DFT results

At the RPBE level, aragonite (calcium carbonate) (remark: of the electrons alone, at long wavelengths) shows an index of refraction of 1.66 and a Δn of 0.172. As measured, it has a refractive index of 1.632 (aragonite, at 589 nm, mean over directions) and a size of the birefringence of 0.156 (aragonite, at 589 nm).
According to B3LYP, Ba2TbNbO6 (space group I4/m) (remark: of the electrons alone, at long wavelengths) has an index of refraction of 2.05 and a Δn of 0.0116.
At the RPBE level, beryllonite (sodium beryllium phosphate) (space group P2₁/c, #14) (remark: of the electrons alone, at long wavelengths) shows an index of refraction of 1.57 and a Δn of 0.00959. In experiments on it, the refractive index is 1.56 (beryllonite, single crystal, at 589 nm, single value for birefringent crystal) and the size of the birefringence is 0.009 (beryllonite, single crystal, at 589 nm).
At the revPBE+D3 level, tetragonal scheelite BiVO4 (space group I41/a) (remark: of the electrons alone, at long wavelengths) shows an index of refraction of 2.64 and a Δn of 0.218. In experiments on BiVO4 (phase not stated), the refractive index is 2.45 (single crystal, at 670 nm, mean refractive index).
According to DFT-PBE, lithiophilite (LMP) (remark: of the electrons alone, at long wavelengths) has an index of refraction of 1.81 and a Δn of 0.0473. Measurements on LiMnPO4 (Pnma) find a refractive index of 1.669 (lithiophilite, olivine type, at 589 nm, least principal value, natural mineral) and a size of the birefringence of 0.014 (lithiophilite, at 589 nm, approximate maximum birefringence).
At the DFT (r2SCAN) level, orthorhombic germanium monosulfide (space group Pnma, #62) (after r2SCAN+rVV10 structural relaxation) (remark: of the electrons alone, at long wavelengths) shows an index of refraction of 3.26 and a Δn of 0.127. Experiment gives GeS (Pnma) a refractive index of 3.267 (at 589 nm).
At the DFT-PBEsol level, wolframite-type magnesium molybdate (remark: of the electrons alone, at long wavelengths) shows an index of refraction of 2.21 and a Δn of 0.278. Experimentally, MgMoO4 (C2/m) has a refractive index of 1.82 (powder, at 589 nm, least principal value, grain immersion in white light).
According to HSE06+D3, magnesium aluminum oxide spinel (remark: of the electrons alone, at long wavelengths) has an index of refraction of 1.69 and a Δn of 0.000. As measured, it has a refractive index of 1.723 (spinel, at 589 nm, synthetic).
At the hybrid DFT (HSE06) level, delafossite cuprous aluminate (space group R3̄m, #166) (using the r²SCAN-relaxed structure) (remark: on the structure from r²SCAN, of the electrons alone, at long wavelengths) shows an index of refraction of 2.14 and a Δn of 0.263.
At the BLYP level, PrAlO3 (space group R-3c) (remark: of the electrons alone, at long wavelengths) shows an index of refraction of 2.12 and a Δn of 0.0253.
According to DFT (LDA), chalcopyrite copper gallium disulfide (remark: of the electrons alone, at long wavelengths) has an index of refraction of 2.97 and a Δn of 0.000499. In experiments on it, the refractive index is 2.67 (chalcopyrite) and the size of the birefringence is 0.0057 (ne < no).
At the DFT (r2SCAN) level, orthorhombic Sb2Se3 (space group Pnma) (remark: of the electrons alone, at long wavelengths) shows an index of refraction of 3.60 and a Δn of 1.16. Experiment gives it a refractive index of 5.132 (at 633 nm, crystalline state, ellipsometry).
At the revPBE+D3 level, nickel orthoborate kotoite (remark: D3 may have made this false; of the electrons alone, at long wavelengths) shows an index of refraction of 2.48 and a Δn of 0.153.
According to PBE0, tetragonal zirconium dioxide (remark: of the electrons alone, at long wavelengths) has an index of refraction of 2.17 and a Δn of 0.108. Experiment gives ZrO2 (baddeleyite, P21/c) a size of the birefringence of 0.07 (greatest minus least index). Experiment gives ZrO2 (tetragonal, P42/nmc) a refractive index of 2.05 (film, visible region, approximate).
At the DFT (LDA) level, langasite-type catangasite (remark: of the electrons alone, at long wavelengths) shows an index of refraction of 1.89 and a Δn of 0.0843.
At the PBE+D3 level, cubic sodium bromate (space group P2₁3, #198) (remark: of the electrons alone, at long wavelengths) shows an index of refraction of 1.68 and a Δn of 0.000. When it is measured, the refractive index is 1.617 (cubic, single crystal, at 579 nm).
At the HSEsol level, sphalerite zinc(II) selenide (remark: of the electrons alone, at long wavelengths) shows an index of refraction of 2.48 and a Δn of 0.000. Experimentally, it has a refractive index of 2.66 (zincblende, wavelength within 546-633 nm).
According to DFT (r2SCAN), scheelite-type barium molybdate (geometry optimized at the r²SCAN-D4 level) (remark: of the electrons alone, at long wavelengths) has an index of refraction of 1.84 and a Δn of 0.00603.
At the DFT (LDA) level, seligmannite (CuPbAsS₃) (remark: of the electrons alone, at long wavelengths) shows an index of refraction of 3.36 and a Δn of 0.156.
According to HSEsol, orthorhombic NbSbO₄ (space group Pna2₁, #33) (remark: of the electrons alone, at long wavelengths) has an index of refraction of 2.30 and a Δn of 0.0427. As measured, it has a refractive index of 2.3977 (stibiocolumbite, single crystal, at 589 nm, least principal value).
According to DFT-PBE, BIBO (BiBO) (remark: it relaxed far from the starting structure; of the electrons alone, at long wavelengths) has an index of refraction of 1.83 and a Δn of 0.189. When it is measured, the refractive index is 1.8111 (at 589 nm, middle principal value).
At the hybrid DFT (HSE06) level, CdCl2-type CoCl2 (space group R-3m) (on the r2SCAN structure) (remark: on the structure from r²SCAN, of the electrons alone, at long wavelengths) shows an index of refraction of 1.81 and a Δn of 0.225. In the lab, CoCl2 (R-3m) shows a refractive index of 1.51 (at 630 nm).
At the HSEsol level, kyawthuite (BiSbO4) (space group C2/c) (remark: of the electrons alone, at long wavelengths) shows an index of refraction of 2.17 and a Δn of 0.100.
At the DFT-PBEsol level, stolzite (PWO) (remark: of the electrons alone, at long wavelengths) shows an index of refraction of 2.25 and a Δn of 0.0713. In experiments on it, the refractive index is 2.2 (at emission maximum, 420-425 nm) and the size of the birefringence is 0.08 (stolzite, at 589 nm).
At the hybrid DFT (HSE06) level, chalcocyanite (copper(II) sulfate) (using the r²SCAN-relaxed structure) (remark: on the structure from r²SCAN, of the electrons alone, at long wavelengths) shows an index of refraction of 1.73 and a Δn of 0.0216. In experiments on CuSO4 (Pnma), the refractive index is 1.733 (at 589 nm, 298 K).
At the hybrid DFT (HSE06) level, Bi3FeMo2O12 (space group C2/c) (on the r2SCAN+D3 structure) (remark: on the structure from r²SCAN+D3, of the electrons alone, at long wavelengths) shows an index of refraction of 2.28 and a Δn of 0.0969.
At the DFT (r2SCAN) level, corundum-type Ta₂Mg₄O₉ (geometry optimized at the r²SCAN-D4 level) (remark: of the electrons alone, at long wavelengths) shows an index of refraction of 1.90 and a Δn of 0.0198.
At the DFT (r2SCAN) level, tetragonal spinel lithium zinc niobate (space group P4₃22, #95) (remark: of the electrons alone, at long wavelengths) shows an index of refraction of 2.05 and a Δn of 0.0447.
At the r²SCAN with spin-orbit coupling level, BiTeI (space group P3m1) (on the r2SCAN+rVV10 structure) (remark: by independent particles and with the shift to HSE06's gap, at long wavelengths) shows an index of refraction of 3.84 and a Δn of 0.673.
At the DFT-PBEsol level, rock-salt magnesium sulphide (space group Fm3̄m, #225) (using the r²SCAN-relaxed structure) (remark: on the structure from r²SCAN, of the electrons alone, at long wavelengths) shows an index of refraction of 2.35 and a Δn of 0.000. As measured, it has a refractive index of 2.27 (halite structure, at 589 nm).
According to DFT-PBEsol, rock-salt sodium bromide (space group Fm3̄m, #225) (after r2SCAN+rVV10 structural relaxation) (remark: on the structure from r²SCAN+rVV10, of the electrons alone, at long wavelengths) has an index of refraction of 1.72 and a Δn of 0.000. In the lab, NaBr (Fm-3m) shows a refractive index of 1.6412 (at 589.3 nm).
At the r²SCANh level, rock-salt quicklime (space group Fm3̄m, #225) (remark: of the electrons alone, at long wavelengths) shows an index of refraction of 1.84 and a Δn of 0.000. Experimentally, it has a refractive index of 1.838 (lime, at 589 nm).